Formula & Symmetry & Case & Functional & Remark & Result & lab value \\
\hline
ordered Ba$_{0.5}$Sr$_{0.5}$ZrO$_{3}$ & I$\bar{4}$2m & - & HSE06, of the electrons alone, at long wavelengths & - & refractive index 2.035; birefringence 0.020 & - \\
SnRuEr & Pnma & - & GGA-PBE & 4f moments left out & magnetic moment 0.00 μB per atom & - \\
scheelite-type rubidium metaperiodate & - & - & PBE0 & - & formation energy -0.62 eV per atom & - \\
MnCrTe2Br & Pnma & - & r2SCAN+rVV10 & - & volume 26.3 Å³ per atom & - \\
NbNiN$_{2}$ & C2/m & double counting: fixed, kelvin: 600 & PBEsol+DMFT at 600 K with no U on the anions and a fixed double counting & - & magnetic ions' share of the states at the poorer edge of the gap by DMFT, taken as 0 if there is no gap or a wide band sets it 0.0 % & - \\
PtYb$_{2}$Ge$_{6}$ & Amm2 & - & r²SCAN & - & formation energy -0.47 eV per atom & - \\
OsUNaO$_{6}$ & Pc & - & r2SCAN+U & - & volume 13.5 Å³ per atom & - \\
K$_{7}$Rb$_{2}$Cl$_{9}$ & Amm2 & - & r2SCAN+rVV10 & - & formation energy -2.22 eV per atom & - \\
Co$_{4}$FeMnP$_{2}$ & P4/nmm & - & r²SCAN & - & volume 11.1 Å³ per atom & - \\
InAuTb & P$\bar{6}$2m & - & r²SCAN & - & volume 22.9 Å³ per atom & volume = 22.49 Å³/atom (diffraction) \\
CrCdF$_{4}$ & P2$_{1}$/c & start: HSE06 & spin-polarised G0W0 from HSE06 (with PBE+U's spin-orbit coupling added) & - & band gap by G0W0 from HSE06 with spin-orbit coupling 3.97 eV; splitting of the conduction edge between the spins by G0W0 from HSE06 with spin-orbit coupling 0.09 eV; margin from the conduction edge up to the lowest empty d level by G0W0 from HSE06 with spin-orbit coupling 2.22 eV & - \\
Eu2BeSi3 & Imm2 & - & r²SCAN & - & volume 19.7 Å³ per atom & - \\
Sn$_{4}$RuBa & I4/mcm & - & r²SCAN & - & shear modulus 29 GPa; Young's modulus 74 GPa & - \\
Au$_{2}$PbO$_{2}$ & C2/c & - & r²SCAN & - & magnetic moment 0.00 μB per atom & - \\
CaEu2(BO3)2 & R-3m & - & r²SCAN & - & calculated least direct gap 0.50 eV & - \\
V$_{2}$SiO$_{4}$ & P$\bar{3}$m1 & - & r²SCAN & - & magnetic moment 0.00 μB per atom & - \\
CsNbBr6 & R-3 & - & GGA-PBE & - & magnetic moment 0.00 μB per atom & - \\
CdBiTlTe$_{3}$ & P6$_{3}$mc & - & r2SCAN+rVV10 & - & shear modulus 12 GPa; Young's modulus 33 GPa & - \\
discandium carbide & R$\bar{3}$m & - & r²SCAN & - & volume 17.7 Å³ per atom & - \\
AuLaO$_{2}$ & Pnnm & - & r²SCAN & - & volume 17.1 Å³ per atom & - \\
Ir$_{2}$BiAsS$_{2}$ & P2$_{1}$ & - & r2SCAN+rVV10 & - & formation energy -0.47 eV per atom & - \\
alpha-nitrate of potash & - & - & HSE & - & calculated least direct gap 4.96 eV & - \\
CsSnI3 & Cmcm & - & r2SCAN+rVV10 & - & mass that the first step gives off as I 40.1 % & - \\
CoMnB & Pbam & - & r²SCAN & - & magnetic moment 1.33 μB per atom & - \\
VAgCs$_{2}$S$_{4}$ & Fddd & - & HSE & - & calculated band gap 2.41 eV & - \\
AuSrBaN & Cmcm & - & r2SCAN+rVV10 & - & shear modulus 21 GPa; Young's modulus 56 GPa & - \\
VKOF$_{3}$ & Cmc2$_{1}$ & - & r2SCAN+rVV10 & - & magnetic moment 0.00 μB per atom & - \\
Cs$_{2}$CeP$_{2}$O$_{8}$ & P$\bar{3}$ & - & r²SCAN & - & calculated least direct gap 1.76 eV & - \\
MoSi2-type PdZr$_{2}$ & - & - & GGA-PBE & - & magnetic moment 0.00 μB per atom & - \\
GaFeMnSe$_{4}$ & I$\bar{4}$ & - & r2SCAN+rVV10 & - & volume 24.1 Å³ per atom & - \\
CaLi$_{2}$C & R$\bar{3}$m & - & r²SCAN & - & density 2.02 g/cm³; energy above competing phases 536 meV/atom; cohesive energy 2.80 eV/atom; states at Fermi level 0.09 per eV per atom & - \\
Na3AsF6 & C2/m & - & r2SCAN, of the electrons alone & - & refractive index 1.411; birefringence 0.040 & - \\